Formula; Space group; System; Method; Remark; Highest-frequency Γ mode without LO–TO splitting [cm⁻¹]; expt.
Y6C2NO3; No. 12; at 2 GPa; SevenNet-0 (machine-learned potential); without LO-TO splitting; 483; -
Ru2Pt3Ag; P4/mmm; -; MACE-MPA-0 (machine-learned potential); without LO-TO splitting; 180; -
WGe; No. 198; uniaxial strain ∥ [111]: -4.5%, transverse dimensions constant; SevenNet-l3i5 (machine-learned potential); without LO-TO splitting; 266; -
potassium azide; No. 166; -; PET-OMat-S+D3(BJ) (machine-learned potential); without LO-TO splitting; 2179; KN3 (I4/mcm): highest zone-centre phonon = 2002 cm⁻¹ (infrared)
LiLa2AuO2Te2; No. 115; -; MACE-MPA-0 (machine-learned potential); without LO-TO splitting; 401; -
Ga5N2P2Sb; No. 160; -; GGA-PBEsol; without LO-TO splitting; 612; -
Ca4As2ClBr; No. 10; -; GGA-PBEsol; without LO-TO splitting; 247; -
In3AlAs2Sb2; No. 156; at 4 GPa; r2SCAN meta-GGA; without LO-TO splitting; 359; -
In5AlSb3As3; No. 156; -; PET-OMat-S (machine-learned potential); without LO-TO splitting; 328; -
Mg2HgZn2Se5; No. 160; -; PET-OMat-S (machine-learned potential); without LO-TO splitting; 312; -
BTe; No. 164; -; r2SCAN+D3(BJ); without LO-TO splitting; 1000; -
LaNi2PO; Cmcm; -; r2SCAN meta-GGA; without LO-TO splitting; 379; -
SrAuAs; No. 187; same cell size and shape as SrAuP; HSE06 hybrid DFT; without LO-TO splitting; 209; -
MgPbZnSnTe4; P2/m; -; r2SCAN meta-GGA; without LO-TO splitting; 189; -
GeBi2Se4; R3m; -; DFT-LDA; without LO-TO splitting; 204; -
Ga5N2P2As; R3m; -; PET-OMat-S (machine-learned potential); without LO-TO splitting; 575; -
TaNb5S6; No. 162; biaxially strained by +2% in the (0001) plane; HSE06 hybrid DFT; without LO-TO splitting; 385; -
CuSn; No. 11; -; r2SCAN meta-GGA; without LO-TO splitting; 195; -
Hf3C2P; No. 164; -; HSE06 hybrid DFT; without LO-TO splitting; 629; -
SrZrAs2O8; No. 12; -; r2SCAN meta-GGA; without LO-TO splitting; 948; -
HfTi2S6; No. 162; -1.5% biaxial strain in (0001), no Poisson relaxation; vdW-DF-cx; without LO-TO splitting; 362; -
ordered Ge0.6Si0.4; No. 141; -; r2SCAN meta-GGA; without LO-TO splitting; 473; -
CdAl4P4Te; No. 160; +2% uniaxial deformation along [11-20]; r2SCAN meta-GGA; without LO-TO splitting; 450; -
Nb2V2CN3; P3m1; -; PET-MAD-S 1.6 (machine-learned potential); without LO-TO splitting; 675; -